HSE03 run on Fe3GaSi2 (space group P6/mmm), +0.8% biaxial strain in the (0001) plane finished: magnetization M = 0.00 μ_B/atom
LDA run on full-Heusler Co2FeSn finished: magnetization M = 1.23 μ_B/atom [experiment: Co2FeSn (Fm-3m): saturation moment per atom = 1.295 μB (film, 5 K, magnetometry)]
HSE06 run on BFe6Si2 (space group P-62m) finished: magnetization M = 1.61 μ_B/atom
r2SCAN+SOC run on MnW3 (space group Fm-3m) finished: magnetization M = 0.46 μ_B/atom
r2SCAN+rVV10 run on CoNi4Pd (space group Cmmm), +2.25% biaxial strain in the (001) plane, other dimensions held finished: magnetization M = 0.90 μ_B/atom
PBEsol+SOC run on O4Rb4Ru (space group C2/m), +3.38% shear strain between [100] and [010] finished: magnetization M = 0.22 μ_B/atom
r2SCAN+rVV10 run on CrCu2FePd2Pt2 (space group C222) (remark: not the ground state) finished: magnetization M = 0.91 μ_B/atom
r2SCAN run on LaNiO2 (space group P4/mmm), -1.6% biaxial strain in the (001) plane (remark: doubtful) finished: magnetization M = 0.23 μ_B/atom
r2SCAN run on Pd2NiGa (space group P4/mmm) finished: magnetization M = 0.19 μ_B/atom
HSE12s run on FeRhCoSi (space group F-43m), -1% uniaxial strain along [001] finished: magnetization M = 1.50 μ_B/atom
optB88-vdW run on MnCoRuSn (space group Pmmm) finished: magnetization M = 1.01 μ_B/atom
r2SCAN run on FeNiP (space group P-62m) finished: magnetization M = 0.74 μ_B/atom
HSE06 run on MoO3Y (space group Pnma), +2.4% uniaxial strain along [001], other dimensions held (remark: not the ground state) finished: magnetization M = 0.60 μ_B/atom
LDA run on Al3Fe2Mn (space group Cmmm) finished: magnetization M = 0.00 μ_B/atom
LDA (VWN) run on HfS4Se2V2 (space group P-3m1) finished: magnetization M = 0.22 μ_B/atom
MVS run on MnAl4 (space group Im-3m) finished: magnetization M = 0.00 μ_B/atom
r2SCAN run on FeGa (space group Pm-3m) finished: magnetization M = 1.13 μ_B/atom
MS-PBEl run on Bi2Mn2Sr (space group I4/mmm), at 0.5 GPa finished: magnetization M = 0.00 μ_B/atom
optB86b-vdW+SOC run on Fe3Cu4Ga (space group P4/mmm) finished: magnetization M = 0.88 μ_B/atom
HSE06 run on ZrVP (space group P-62m), on the lattice of ZrMoP finished: magnetization M = 0.50 μ_B/atom
PBEsol run on Pt3V (space group Pm-3m) finished: magnetization M = 0.31 μ_B/atom [experiment: saturation moment per atom = 0.0253 μB (Cu3Au type, atomically ordered)]
PBEsol+SOC run on FeMnRu4Ta2 (space group I4/mmm) finished: magnetization M = 0.95 μ_B/atom
HSE06 run on CdGdGe2Pt (space group F222) finished: magnetization M = 1.42 μ_B/atom
SCAN run on Ag4TiY (space group Cmmm) finished: magnetization M = 0.20 μ_B/atom